crystal, space group, method, remark, result, lab value
triclinic C16H14O4, #2, r2SCAN+rVV10, -, me* (DOS) 8.4 mₑ; electron effective density of states (Nc) at 300 K 6.1e+20 cm^-3; splitting between the lowest and second-lowest conduction bands 0.01 eV; hole effective mass 8.2 mₑ; DOS effective mass m*_DOS (holes) 9.3 mₑ; 300 K effective density of valence-band states NV 7.1e+20 cm^-3, -
VMnP2, Pmc21, DFT-r2SCAN, -, ρλ product along the least favorable axis 54.8 ×10⁻¹⁶ Ω m², -
monoclinic AgGaTe2, #14, r2SCAN+rVV10, -, calculated smallest valence-to-conduction band separation at the same k-point 0.92 eV; calculated band-gap energy (incl. SOC) 0.78 eV, "AgGaTe2 (chalcopyrite, I-42d): band gap = 1.32 eV (direct), band gap = 1.32 eV (298 K, direct)"
C30H34, P-1, r2SCAN+rVV10, -, energy offset between the first and second valence bands 1.46 eV, -
tetragonal HgFeBr4, #112, r2SCAN+U+rVV10, -, average Bader volume per Hg atom 26.0 Å3; average Bader volume per Fe atom 14.4 Å3; average Bader volume per Br atom 37.2 Å3, -
orthorhombic CuGe2SiAs4, #42, DFT-r2SCAN, -, electric field gradient Vzz at Cu -1.86 ×10²¹ V/m²; EFG asymmetry (Cu) 0.39; Cu quadrupolar coupling constant CQ (absolute value) 9.92 MHz; highest ν_NQR(Cu) 5.08 MHz; electric field gradient Vzz at Ge -2.23 ×10²¹ V/m²; EFG asymmetry (Ge) 0.20, -
orthorhombic NiPd2As2, #72, DFT-r2SCAN, -, elastic tensor component C44 38.2 GPa; elastic tensor component C55 58.9 GPa; elastic tensor component C66 47.2 GPa, -
orthorhombic LiSi2N3, #36, DFT-HSE06, -, calculated energy gap 6.5 eV, "optical gap = 6.4 eV (the energy of exciton creation, at an unstated temperature, by diffuse reflectance)"
tetragonal Pu5Ir3, #140, DFT-r2SCAN, -, ρλ product along the least favorable axis 40.5 ×10⁻¹⁶ Ω m², -
monoclinic Ca2La3Ir2, #12, DFT-r2SCAN, -, "unscreened plasma frequency 2.49 eV; vF,rms 3.16 ×10⁵ m/s; bulk resistivity × electron mean free path 26.8 ×10⁻¹⁶ Ω m²; minimum unscreened plasma frequency 2.06 eV; max. plasma freq. 2.96 eV; resistivity × MFP along the best axis 20.0 ×10⁻¹⁶ Ω m²", -
rhombohedral Mn2RhN, #160, DFT-r2SCAN, -, g(EF) 0.48 per eV per atom, -
tetragonal K5CoPoO2, #123, r2SCAN+rVV10, -, Curie-Weiss temperature θCW -22 K, -
monoclinic YSc4S4, #12, DFT-r2SCAN, -, elastic tensor component C46 -13.6 GPa, -
orthorhombic Ca3Ni3Al, #63, DFT-r2SCAN, -, imaginary part of the dielectric constant due to interband transitions at 3 eV 9.2; imaginary part of the dielectric constant due to interband transitions at 5 eV 2.8, -
cubic ScMgIrZn, #216, DFT-r2SCAN, "metallic, and in good metals electrons carry most of the heat", Pugh ratio (K/G) 2.60; vl 4.63 km s⁻¹; transverse sound velocity 2.33 km s⁻¹; average acoustic velocity 2.62 km s⁻¹; Debye temperature (ΘD) 306 K; minimum lattice contribution to the thermal conductivity 0.80 W/(m·K), -
Bi25FeO40, P23, r2SCAN+U, -, Fe spin moment magnitude (with SOC) 3.77 Bohr magnetons; net spin moment with SOC 4.99 μB per formula unit, -